First-principles data

HSE06+BSE run on TiSnO4 [Pca21, no. 29], periodic 2/2 multilayer finished: EB of the lowest-lying direct exciton = 0.758 eV, E_opt (first bright exciton) = 3.854 eV, reflectance at 589 nm = 15.77 %, refractive index n (λ = 589 nm) = 2.317
HSE06 hybrid DFT run on RbAlS2 [Ama2, no. 40] finished: a = 5.809 angstrom, length of lattice vector b = 12.43 angstrom, unit-cell parameter c = 7.183 angstrom, crystal density = 2.262 g cm⁻³, mean NN distance = 2.527 angstrom, avg. distance from Al to its 4 NNs = 2.251 angstrom
DFT (PBEsol) run on Au4TiCu [C2/m, no. 12], periodic 2/2 multilayer finished: E_form = -0.22 eV per atom
LAK run on Ca4LaLuGe2N2 [P4/mmm, no. 123], periodic 1/1 multilayer finished: DOS near EF (about ±0.4 eV) = 0.053 states/eV per atom
r²SCAN+rVV10 run on MnGaB [C2/m, no. 12] finished: volume per atom = 10.3 Å3/atom
DFT (PBEsol) run on Ta2NiRh [P2/m, no. 10], periodic 4/4 multilayer finished: DOS near EF (about ±0.4 eV) = 0.952 states/eV per atom
r²SCAN0 run on MgAgP [P4/nmm] finished: volume per atom = 17.5 Å3/atom
DFT-LDA run on Hf2Sn [I4/mmm, no. 139] finished: E_form = -0.35 eV per atom
r²SCAN+rVV10 run on NiPtO4 [P-3m1], 1 + 1 superlattice finished: E_form = -0.66 eV per atom
r2SCAN meta-GGA run on YPd2SiP [I4mm, no. 107] finished: crystal density = 7.181 g cm⁻³, mean NN distance = 2.483 angstrom, a = 4.092 angstrom, unit-cell parameter c = 9.963 angstrom, avg. distance from Y to its 16 NNs = 3.163 angstrom
SevenNet-0 (machine-learned potential) run on ScAlTe3 [Imm2, no. 44], periodic 1/1 multilayer finished: E_form = -0.74 eV per atom
r2SCAN meta-GGA run on β-GaN finished: Vickers hardness HV from an empirical formula = 16.88 GPa, polycrystalline longitudinal elastic wave velocity vl = 7.525 km s⁻¹, vt (polycrystal) = 4.288 km s⁻¹, elastic Debye temperature θD = 629.8 K; vs measured: Knoop hardness 1830 kgf/mm² (zincblende); GaN (P63mc): longitudinal speed of sound 7.799 km/s (single crystal, average of measured single-crystal elastic constants), transverse speed of sound 4.44 km/s (from the single-crystal elastic constants); GaN (wurtzite, P63mc): Debye temperature 600 K
EV93 run on CsRbMgCdSb2 [Pm, no. 6], periodic 2/2 multilayer finished: average electron effective mass = 0.24 m_e
DFT (PBEsol) run on Pb3SnSe2Te2 [Cm, no. 8] finished: lowest photon energy hν with α ≥ 10 μm⁻¹ = 0.971 eV, reflectance at 589 nm = 68.22 %, refractive index n (λ = 589 nm) = 5.463, absorption index k at 589 nm = 5.195, refractive index n (λ = 193 nm) = 1.284, absorption index k at 193 nm = 1.705
r2SCAN meta-GGA run on TiZrTa2Ge2 [I4mm, no. 107] finished: E_form = -0.60 eV per atom
r²SCAN-L run on BaLiAs [Cmcm, no. 63] finished: computed electronic band gap = 0.74 eV